Q: What does r2SCAN give for a neutral He interstitial in TlMnAlF6 (P312) (27-atom cell, from the pure elements)?
A: The ΔEf is 0.07 eV.

Task: estimate the r2SCAN result for La3Pd2CuAl3 (P-62m).
Answer: a 7.362 angstrom, cell length c 4.187 angstrom, ρ_calc 6.541 g/cm³, mean NN distance 2.850 angstrom and minimum nearest-neighbour distance 2.650 angstrom

Task: estimate the TM result for a (001) film of Ni4Au2Si7 (about 8 Å thick, with Pt for the outermost Ni).
Answer: density of states within about 0.2 eV of the Fermi energy 0.384 states/eV per atom

Task: estimate the MACE-MPA-0 (machine-learned potential) result for Ba3Pd3Cu (C2/m).
Answer: shear modulus (VRH average) 14.22 GPa, VRH-averaged elastic modulus E 36.84 GPa, Hill-averaged Poisson ratio 0.295, polycrystalline longitudinal sound velocity 2.761 km s⁻¹, transverse sound velocity vt of the polycrystalline aggregate 1.489 km s⁻¹ and θD from elastic constants 160.4 K

Q: What does r2SCAN+rVV10 give for a free-standing 2D crystal of CdSn2S3 (No. 44) (1-layer) (remark: doubtful: it relaxed to a cell whose proportions differ from the given one's by over 8%)?
A: The cleaving energy is 0.33 J m⁻².

Task: estimate the MACE-MPA-0 (machine-learned potential) result for Cu2CdGeSe3S (Cm).
Answer: shear modulus (VRH average) 20.65 GPa, VRH-averaged elastic modulus E 55.25 GPa, max. Γ phonon freq. (computed cell) 297.4 cm-1, mixing enthalpy with respect to I-42m Cu2CdGeSe4 and I-42m Cu2CdGeS4 2.099 meV/atom, Hill-averaged Poisson ratio 0.338 and polycrystalline longitudinal sound velocity 4.010 km s⁻¹

Task: estimate the MACE-MPA-0+D3(BJ) (machine-learned potential) result for Sc substituting for Cd in stannite Cu2CdGeSe4 (I-42m) (1 in 5).
Answer: substitution energy -1.87 eV

Task: estimate the HSE06 result for CaMnSb2 (100) (No. 129) (8.6 Å slab) (remark: not the ground state).
Answer: calculated band-gap energy 0.00 eV

Task: estimate the PET-OMat-S (machine-learned potential) result for HfZrTa2Sn2 (No. 42).
Answer: cell volume per atom 21.2 A^3/atom

Q: What does PET-OMat-S (machine-learned potential) give for Hf2Zr2Nb3N7 (001) (No. 12) (14.0 Å slab)?
A: The surface energy σ is 1.64 J m⁻².

As measured, undoped La2ZnTiO6 (P21/c) has a band gap of 3.9 eV (powder, diffuse reflectance).
Task: estimate the HSEsol result for lanthanum-site scandium in La2ZnTiO6 (lanthanum zinc titanate) (No. 14) (sublattice concentration 1/8) (remark: doubtful: the cell isn't fully relaxed).
Answer: calculated widest DOS gap near the Fermi level EF 4.692 eV and calculated gap between the highest occupied and lowest unoccupied levels 4.692 eV

Task: estimate the LDA result for WMo5Al2 (No. 115).
Answer: density of states within about 0.4 eV of the Fermi energy 0.441 states/eV per atom

Q: What does HSE06 give for Pd7In (100) (No. 139) (7.8 Å slab) (remark: doubtful: it includes the strain energy of another functional's geometry)?
A: The surface energy σ is 1.43 J m⁻².

Q: What does HISS give for V2ZnN (10-10) (No. 194) (9.9 Å slab)?
A: The density of states within about 0.2 eV of the Fermi energy is 0.357 states/eV per atom.

Task: estimate the PBEsol+DMFT result for CoAu8 (No. 139) (remark: not the ground state).
Answer: largest persistent d-electron local moment in the paramagnet 1.880 μB and largest instantaneous d-electron local moment 1.958 μB

Q: What does HSE06 give for W4Pt5Cu (110) (No. 123) (7.7 Å slab)?
A: The density of states within about 0.2 eV of the Fermi energy is 0.502 states/eV per atom.